Ba2CaWO6 (I4/m): calculated and measured properties

Band gap
- calculated, RPBE: 2.98 eV
- calculated, HSE06 hybrid DFT: 4.35 eV
- calculated, HISS: 5.04 eV
- calculated, r2SCAN meta-GGA: 3.34 eV
- calculated, GGA-PBEsol: 2.90 eV
- calculated, GW (G₀W₀@r2SCAN): 4.79 eV
- calculated, vdW-DF: 2.78 eV
- calculated, PW91: 2.91 eV
- calculated, PBE0@PBE: 5.47 eV
- calculated, MS-PBEl: 3.14 eV
- calculated, G0W0 with spin-orbit coupling: 4.78 eV
- calculated, DFT-LDA: 2.84 eV
- calculated, GGA-PBE: 2.92 eV
- calculated, revPBE: 3.06 eV
- experiment: 3.6 eV (powder, diffuse reflectance)

Lattice constant c
- calculated, GGA-PBEsol: 8.428 Å
- calculated, GGA-PBE: 8.528 Å
- calculated, r2SCAN meta-GGA: 8.464 Å
- calculated, DFT-LDA: 8.359 Å
- experiment: 8.402 Å (diffraction)
- experiment: 8.397 Å (diffraction)

Volume
- calculated, PET-MAD-S 1.6 (machine-learned potential): 14.82 Å³/atom
- calculated, MS-PBEl: 15.27 Å³/atom
- calculated, DFT-LDA: 14.19 Å³/atom
- calculated, SevenNet-0 (machine-learned potential): 15.49 Å³/atom
- calculated, GGA-PBEsol: 14.6 Å³/atom
- calculated, r2SCAN meta-GGA: 14.83 Å³/atom
- calculated, vdW-DF-C09: 14.7 Å³/atom
- calculated, SCAN: 14.79 Å³/atom
- calculated, PET-OMAD-S (machine-learned potential): 14.63 Å³/atom
- calculated, GGA-PBE: 15.18 Å³/atom
- calculated, r2SCANh: 14.75 Å³/atom
- calculated, PW91: 15.05 Å³/atom
- calculated, r2SCAN+U: 14.85 Å³/atom
- calculated, HSE06 hybrid DFT: 14.78 Å³/atom
- experiment: 14.81 Å³/atom (diffraction)
- experiment: 14.76 Å³/atom (diffraction)